Calculated properties

Ni₂PdInSn₂ [Imma] by HISS => calculated bandgap energy 0.00 eV
Ga₅AlAs₂Sb₄ [P3m1], lattice fixed to that of Ga₅AlP₂Sb₄ by rVV10 => calculated bandgap energy 0.00 eV
δ-Al₃Ni₂ by TM => calculated bandgap energy 0.00 eV
BaPb₃Se₄ [Cmmm], lattice fixed to that of BaPb₃S₄ by SCAN => calculated bandgap energy 0.81 eV
Sr₂AuAl₇ [P-4m2] by HSE06 => calculated bandgap energy 0.00 eV
Sc₂NbVSi₂ [P-4m2] by r2SCAN => calculated bandgap energy 0.00 eV
defect chalcopyrite ZnGa₂Te₄ by revPBE0 => calculated bandgap energy 2.58 eV [expt.: band gap 1.35 eV (defect chalcopyrite, 298 K, structure assignment uncertain)]
PbTe [P6₃/mmc] by MS0 (remark: doubtful: the gap is so narrow that the bands may be crossed or inverted) => calculated bandgap energy 0.07 eV [expt.: PbTe (face-centred cubic): band gap 0.29 eV]
PdNb2Te6 [C2/m] by rVV10 => calculated bandgap energy 0.00 eV
BeCu₂SnSe₃S [P1] by DD-RSH-CAM => calculated bandgap energy 1.74 eV
ScRhNiIn [F-43m] by HISS => calculated bandgap energy 0.00 eV
BaInAl [I4/mmm] by r2SCAN => calculated bandgap energy 0.00 eV
SrGa₂O₄ [P2₁] by r2SCAN+D4 => calculated bandgap energy 3.72 eV [expt.: SrGa2O4 (phase not stated): optical gap 4.7 eV (optical absorption)]
Sr₂PbO₄ [Cmce] by LAK => calculated bandgap energy 2.04 eV [expt.: Sr2PbO4 (Pbam): optical gap 1.75 eV (roughly, at room temperature, by diffuse reflectance, on a powder)]
V4FeW3 [Im-3m] by HISS => calculated bandgap energy 0.00 eV
FrCs3Br4 [Cmmm] by HSE06 => calculated bandgap energy 5.33 eV
Ti₃Au [I4/mmm], lattice fixed to that of Ti₃Cu by PBEsol => calculated bandgap energy 0.00 eV [expt.: unstrained Ti3Au (A15, Pm-3n): band gap 0 eV (a metal, no gap)]
V₃S₅Se [P3m1], lattice fixed to that of Mo₃S₅Se by HSE06+D3(BJ) (remark: doubtful) => calculated bandgap energy 0.20 eV
Ta₂MoPd [Fm-3m], lattice fixed to that of Hf₂MoPd by HSE06 => calculated bandgap energy 0.00 eV
TaSbO₅ [P4/n] by WC => calculated bandgap energy 2.28 eV
MgSnZn₃O₅ [Imm2] by HISS (remark: doubtful) => calculated bandgap energy 0.77 eV
CdMg3S2Te2 [Pm], +1.5% biaxial strain in the (001) plane by HSE06 => calculated bandgap energy 1.91 eV
Na2MgHgF6 [R3], +1% uniaxial strain along [1-100] by evGW0@r2SCAN => calculated bandgap energy 7.08 eV
LiCa₂NSe [P4/mmm] by WC => calculated bandgap energy 0.79 eV